## orthorhombic RuSnSi₂As₅ (space group Pca2₁)
r²SCAN+rVV10 results
mean atomic volume: 20.6 Å3/atom

## La2SiO4 (space group P-1)
r²SCAN results
mean atomic volume: 16.3 Å3/atom

## tetragonal RbAgSnBi₂ (space group I4/mmm)
r²SCAN results
mean atomic volume: 33.7 Å3/atom

## tetragonal CsMnSe₂ (space group I4̄m2)
r²SCAN results
mean atomic volume: 30.6 Å3/atom

## orthorhombic AlTiTaN₄ (space group Imma)
r²SCAN results
mean atomic volume: 10.9 Å3/atom

## monoclinic Ba₂SmMgN₃ (space group Cm)
r²SCAN results
mean atomic volume: 20.7 Å3/atom

## Mo3N4 (space group Pbcn)
r²SCAN results
mean atomic volume: 10.7 Å3/atom

## B2O2S (space group P1)
r²SCAN+rVV10 results
mean atomic volume: 15.6 Å3/atom

## Fe3TaSe5 (space group P21/m)
r²SCAN+rVV10 results
mean atomic volume: 21.3 Å3/atom

## monoclinic YTaF₈ (space group P2₁/c)
r²SCAN+rVV10 results
mean atomic volume: 12.7 Å3/atom

## Zn2SiO4 (space group I4/mmm), no spin
r²SCAN results
mean atomic volume: 9.2 Å3/atom
measured: Zn2SiO4 (R-3): volume = 12.46 Å³/atom (diffraction)

## monoclinic Bi₂NiHfO₆ (space group P2₁/c)
r²SCAN+U+rVV10 results
mean atomic volume: 13.2 Å3/atom

## hexagonal B₃O₃N (space group P6₃/mmc)
r²SCAN results
mean atomic volume: 9.6 Å3/atom

## PtWO4 (space group P21/m), no spin
B3LYP results
mean atomic volume: 26.2 Å3/atom

## Er2LuC2 (space group P3m1)
r²SCAN results
mean atomic volume: 19.5 Å3/atom

## orthorhombic ZnGa₂SnN₄ (space group Pmn2₁)
r²SCAN results
mean atomic volume: 12.4 Å3/atom